First-principles data

compound, space group, functional, modulus of elasticity in shear [GPa], modulus of elasticity in tension [GPa], lab value
Al1 Fe1 Ir1 Ru1, "P4mm, tetragonal", r²SCAN, 129, 330, -
Ag2 Cu2 Fe5 Na1 Se10, "I-4, tetragonal", r2SCAN+U, 13, 37, -
Fe1 Ge2, "P4/mmm, tetragonal", GGA-PBEsol, 84, 210, -
Ge1 Ni1 Pd1, "P4/nmm, tetragonal", r²SCAN, 58, 157, -
Co2 Cu2 H5 Ni6, "P-3m1, trigonal", GGA-PBEsol, 82, 218, -
YFe3Si2, P6/mmm, r²SCAN, 88, 218, -
Al4 Co5, "I4/mmm, tetragonal", r²SCAN, 104, 260, -
Al3 Fe2 Pd1, "Pmmm, orthorhombic", r²SCAN, 79, 201, -
Bi2S3, R-3m, r2SCAN+rVV10, 21, 53, Bi2S3 (Pnma): Young's modulus 41.5 GPa
Bi1 Li3 Mg1 Te1, "R3m, rhombohedral", r2SCAN+rVV10, 22, 54, -
Cu3 Nb1 Te4, "P3m1, trigonal", r2SCAN+rVV10, 13, 36, -
Hf2MoMn3, P63/mmc, r²SCAN, 75, 186, -
Be1 O3 Si1, "R-3, rhombohedral", r²SCAN, 61, 156, -
Co1 Fe3 O10 V2, "P1, triclinic", r2SCAN+U, 82, 214, -
half-Heusler TiNiSn, "F-43m, cubic", r²SCAN, 77, 194, "shear modulus 67.5 GPa (half-Heusler, isotropic polycrystal, printed as c44, RUS), Young's modulus 171.6 GPa"
Co1 Mo1 O6 Te1, "P2_12_12, orthorhombic", r2SCAN+U+rVV10, 36, 92, -
ordered Ge0.5Si0.5S2, "I-4, tetragonal", r²SCAN, 19, 46, -
Pt, Fm-3m, r²SCAN, 50, 142, "shear modulus 60.9 GPa (fcc, 298 K, annealed), Young's modulus 168 GPa (isotropic)"
Co1 Fe3 Nb2, "R-3m, rhombohedral", r²SCAN, 91, 232, -
O6 V5, "C2/m, monoclinic", r²SCAN, 99, 253, -
Ag1 Ca1 I4 Li3 Se1, "P3m1, trigonal", r²SCAN, 7, 20, -
AgCu2AsS4, I-42m, r²SCAN, 25, 67, -
Pb3Os2O8, P2, r²SCAN, 56, 142, -
Cu2GaO4, Imma, r2SCAN+U+rVV10, 69, 185, -
As4 Ba1 Hg2 Mn4 Sr2, "I4/mmm, tetragonal", r²SCAN, 18, 47, -
As1 Pa2 S1, "P4/mmm, tetragonal", r²SCAN, 36.4, 99.3, -
B6 Mn22 Pd1, "Fm-3m, cubic", r²SCAN, 106, 238, -
H10 Y7 Zn2, "I4/mmm, tetragonal", GGA-PBEsol, 47, 117, -
alpha-BaB2O4, -, r2SCAN+rVV10, 15, 40, "BaB2O4 (phase not stated): shear modulus 11 GPa, Young's modulus 30 GPa"
NaNiCoVO6, C2, r2SCAN+U, 36, 92, -
Mn5Si3B, P63/mcm, r²SCAN, 110, 269, -
Mg14AlCr3O6(CO3)14, R3, r²SCAN, 71, 177, -